Calculated properties

Task: estimate the GGA-PBEsol result for Ta3Au3Zn3Al2Ga (P-1, No. 2).
Answer: heat of formation -0.20 eV atom⁻¹

Q: What does HSE give for UPt4B (P6/mmm) (+1.5% biaxial strain in the (11-20) plane, other dimensions held) (remark: doubtful: the cells may be in different spin or electronic states, so their differences needn't come from the stated change)?
A: The near-Fermi-level density of states (DOS, window half-width ≈ 0.4 eV) is 0.353 states/eV per atom, the spin polarisation in the vicinity of the Fermi level is 18.91 %, the highest spin magnetic moment among all atomic sites is 2.119 Bohr magnetons and the E(ε) − E(0) is 3.672 meV per atom.

Q: What does GGA-PBEsol give for KMg4PAs2 (P4/mmm, No. 123)?
A: The calculated Eg is 1.06 eV.

Q: What does HSE06+D3 give for C22H16N2 (P21/c, No. 14)?
A: The cell parameter a is 8.992 angstrom, the length of lattice vector c is 11.92 angstrom, the crystallographic density Dx is 1.255 g/cm3, the mean nearest-neighbour distance is 1.149 angstrom, the angle between the a and c axes of the conventional cell is 93.09 degrees and the shortest bond length from N to its first coordination sphere is 1.323 angstrom.
In experiments on it, a = 9.059, b = 7.515, c = 12.102 Å (single crystal, 120 K, single-crystal X-ray diffraction, on the paper's own axes).

Task: estimate the GGA-PBEsol result for MoSi3C4 (Amm2, No. 38) (at 6 GPa).
Answer: near-Fermi-level density of states (DOS, window half-width ≈ 0.2 eV) 0.392 states/eV per atom

Q: What does WC give for ordered InAs0.25Sb0.75 (Pc, No. 7) (remark: doubtful: it includes the strain energy of another functional's geometry)?
A: The heat of formation is -0.10 eV atom⁻¹.

Task: estimate the DFT-LDA result for SrCd5 (F-43m, No. 216).
Answer: calculated Eg 0.00 eV

Task: estimate the vdW-DF result for Zn2AlO4 (I4/mmm, No. 139).
Answer: calculated Eg 0.00 eV

Task: estimate the MN12-L result for Y2Ru3Cu (R-3m) (+3.6% biaxial strain in the (0001) plane).
Answer: near-Fermi-level density of states (DOS, window half-width ≈ 0.2 eV) 1.079 states/eV per atom

Q: What does MACE-MPA-0 (machine-learned potential) give for Sc2GeS4 (C2/m)?
A: The shear modulus (VRH average) is 30.94 GPa, the Young's modulus (Voigt–Reuss–Hill average) is 78.48 GPa, the Poisson's ratio (Voigt–Reuss–Hill average) is 0.269, the polycrystalline longitudinal elastic wave velocity vl is 5.558 km/s, the aggregate shear-wave velocity VS is 3.127 km/s and the ΘD (elastic) is 370.8 K.

Task: estimate the GAM result for Mo2SSeTe2 (R3m, No. 160).
Answer: calculated Eg 0.53 eV

Q: What does HSE give for SrCuCrS3 (P21/m) (spins up-up-down-down)?
A: The calculated Eg is 1.72 eV.

Q: What does r²SCAN give for Mn2Ag (I4/mmm) (remark: not the ground state)?
A: The heat of formation is 0.12 eV atom⁻¹.

Task: estimate the rev-vdW-DF2 result for VSn2PtS8 (P2/m, No. 10).
Answer: shortest bond length from Sn to its first coordination sphere 2.560 angstrom and distance from tin to the furthest atom in its first coordination sphere 2.576 angstrom

Q: What does PET-OMat-S (machine-learned potential) give for ZrCoNi2Al4 (P4/mmm, No. 123) (remark: without LO-TO splitting)?
A: The highest Γ-point phonon frequency is 358 cm-1.

Task: estimate the GGA-PBEsol result for Zr7W6O30 (P3).
Answer: elastic stiffness c33 175.4 GPa, elastic stiffness c44 76.23 GPa, Poisson's ratio (Voigt–Reuss–Hill average) 0.257, polycrystalline longitudinal elastic wave velocity vl 5.461 km/s, aggregate shear-wave velocity VS 3.125 km/s and ΘD (elastic) 430.3 K

Task: estimate the SCAN result for kesterite CdCu2GeSe4.
Answer: heat of formation -0.36 eV atom⁻¹

Q: What does SevenNet-l3i5 (machine-learned potential) give for ordered Sr0.8Ca0.2Te (R-3m, No. 166)?
A: The elastic stiffness c44 is 20.71 GPa, the Poisson's ratio (Voigt–Reuss–Hill average) is 0.293, the polycrystalline longitudinal elastic wave velocity vl is 3.410 km/s, the aggregate shear-wave velocity VS is 1.846 km/s and the ΘD (elastic) is 184.3 K.

Task: estimate the HISS result for La4Sn3 (R-3, No. 148) (remark: without LO-TO splitting).
Answer: highest Γ-point phonon frequency 143 cm-1

Q: What does OFR2 give for KLuO2 (P63/mmc, No. 194)?
A: The calculated lowest direct band-gap energy E_dir is 3.751 eV.

Q: What does PET-MAD-S 1.6 (machine-learned potential) give for Hf2V2C3N (R-3m) (remark: without LO-TO splitting)?
A: The highest Γ-point phonon frequency is 690 cm-1.

Task: estimate the SCAN+rVV10 result for Hf2CN4 (P-3m1) (+3% biaxial strain in the (0001) plane).
Answer: electron effective mass 0.95 m_0

Q: What does PBE+U give for K2Fe2Si2O7 (P-31m)?
A: The heat of formation is -2.32 eV atom⁻¹.

Task: estimate the vdW-DF-cx result for CdZn4Se3Te2 (Cm) (+0.8% biaxial strain in the (001) plane).
Answer: calculated lowest direct band-gap energy E_dir 0.610 eV